Simulation summary

rhombohedral MgCaNa2Br6 (space group R3); r2SCAN; m_e* 0.33 mₑ
tetragonal PtZr2Si2 (space group P4/mbm), Cu-for-Pt substitution (CuPt), 1/6 substitution; HSE06; DOS near E_F (about ±0.4 eV) 0.314 states/eV per atom
AlGa3Ba, film with its surfaces parallel to the (100) planes, thickness t ≈ 11 Å; HSE06; calculated bandgap 0.00 eV
NaSnF2Br (space group P21/m); TASK; harmonic mean of the directional hole effective masses 1.610 mₑ
monoclinic Zn2Ag2CaBa (space group C2/m), Sr-for-Ca substitution (SrCa), 1/4 substitution; r2SCAN; DOS near E_F (about ±0.4 eV) 0.648 states/eV per atom
(110) tetragonal NiMoTi4 surface (space group P4/mmm), 4.4 Å thick; PBEsol; DOS near E_F (about ±0.2 eV) 1.365 states/eV per atom
(010) orthorhombic Cu4Ag5 surface (space group Fmmm), 4.0 Å thick; r2SCAN (remark: doubtful); work function φ 4.50 eV
monoclinic FeAl3Y4I4 (space group Cm); rev-vdW-DF2; net spin moment 0.03 μB/atom
SrCu2O3 (space group Cmmm), Ti substituting for Sr, 1 in 6; r2SCAN (remark: doubtful: the cells may be in different spin or electronic states, so their differences needn't come from the stated change); substitution energy -0.42 eV
(100) tetragonal BiCaO2I surface (space group I4mm), 6.0 Å thick; r2SCAN; ionization potential 4.22 eV
Mg8Bi (space group I4/mmm); SG4; DOS near E_F (about ±0.4 eV) 0.405 states/eV per atom
monoclinic SnIn2Ni6Sb (space group P2), Pb-for-In substitution (PbIn) (site 2 of 2), 1/6 substitution; optB88-vdW (remark: doubtful: it includes the strain energy of another functional's geometry); substitution energy 0.39 eV
NbMnIrAl (space group F-43m), (110) surface, 4.3 Å film; PBEsol; surface energy γ 2.41 J/m²
(100) tetragonal GaIn2P2Sb surface (space group I-4m2), 6.3 Å thick; PET-MAD-S 1.6+D3(BJ) (machine-learned potential); surface energy γ 0.75 J/m²
Ni3Sr2, film with its surfaces parallel to the (100) planes, ≈8 Å thick, Sr → Ba substitution at the outermost Sr sites; HSE06; spin polarization near the Fermi level -14.41 %; max. atomic spin moment m_s 0.736 μB
NiCo2W, film with its surfaces parallel to the (100) planes, ~9 Å slab cut parallel to {110} of the tetragonal parent structure, with Pt occupying the outermost Co sites; r2SCAN; DOS near E_F (about ±0.2 eV) 1.050 states/eV per atom
monoclinic WB (space group C2/c); HSE12s; DOS near E_F (about ±0.4 eV) 0.304 states/eV per atom
(11-20) trigonal ZnHgSeTe surface (space group P3m1), 6.4 Å thick; PBEsol; ionization potential 5.44 eV
3R-NbSe2; vdW-DF2; calculated bandgap 0.00 eV; vs experiment: NbSe2 (P63/mmc): band gap = 0 eV (a metal, no gap)
B2 CoTi (space group Pm-3m), Ag-for-Ti substitution (AgTi), 1/16 substitution; PBEsol+DMFT; long-time d-shell moment in the paramagnet (maximum over sites) 0.527 μB; max. d-shell μ_inst 1.624 μB
Pt2Rh, film with its surfaces parallel to the (001) planes, ≈12 Å thick, Pt → Ni substitution at the outermost Pt sites; HSE06 (remark: doubtful); work function φ 4.81 eV
(001) tetragonal SnTi2 surface (space group I4/mmm), 18.0 Å thick; r²SCAN+SOC; work function φ 3.55 eV
orthorhombic Hf2CuLaN4 (space group Cmcm), Y-for-La substitution (YLa), 1/6 substitution; r²SCAN+D3(BJ)-ATM; substitution energy -0.01 eV
(001) tetragonal ZnSrCl4 surface (space group I4_1/a), 7.1 Å thick; PET-OMAD-S (machine-learned potential); surface energy γ 0.19 J/m²
(100) tetragonal ZnHf2 surface (space group I4/mmm), 9.6 Å thick; r²SCAN+SOC; DOS near E_F (about ±0.2 eV) 0.784 states/eV per atom
Zr2AuC (space group Cmcm); HISS; DOS near E_F (about ±0.2 eV) 0.408 states/eV per atom
tetragonal CdMg3Te4 (space group P-4m2), Bi-for-Te substitution (BiTe) (next to 2 Cd and 2 Mg), 1/16 substitution; PBEsol (remark: doubtful); M_tot per cell 0.333 μB; max. atomic spin moment m_s 0.101 μB
rhombohedral Au3La3As2PH3 (space group R3); vdW-DF2; atomic volume 20.9 Å3/atom
tetragonal AlZn4Ca2Ge3 (space group P-4m2), neutral Ge-on-Al antisite (GeAl), 40-atom supercell, referenced to the pure elements; HSE06 (remark: doubtful: it includes the strain energy of another functional's geometry); ΔE_f 0.14 eV
tetragonal GaInP2 (space group P-4m2); HSEsol; calculated width of the largest electronic gap close to E_F 1.857 eV; calculated highest occupied to lowest unoccupied eigenvalue gap 1.857 eV; vs experiment: GaInP2 (phase not stated): band gap = 1.8 eV
monoclinic Hf2S3Se (space group P2_1/m), neutral H interstitial defect (H_i), 24-atom simulation cell; PBEsol; calculated width of the largest electronic gap close to E_F 0.497 eV; calculated highest occupied to lowest unoccupied eigenvalue gap 0.000 eV
monoclinic Hf4LuYC3N3 (space group P2/m); SevenNet-l3i5 (machine-learned potential); E_f -1.34 eV atom⁻¹